GGA-PBEsol predicts that CsK₃F₄ (cesium potassium fluoride) in Pm3̄m, cubic has a low-frequency dielectric constant of 12.1.
Experimentally, SiO2 (P42/mnm) at ambient pressure has an optical gap of 8.75 eV (single crystal, 290 K, optical absorption threshold). GW (G₀W₀@PBEsol) gives stishovite (SiO2) in P42/mnm (at 4 GPa) a computed band gap of 8.49 eV.
r²SCAN gives InTe in Fm-3m (-2% biaxial strain in the (111) plane) a resistivity ρ at 300 K of 22.6 μΩ cm.
GGA-PBEsol gives BeCdSeTe in P3m1, trigonal a heat of formation of -0.33 eV per atom.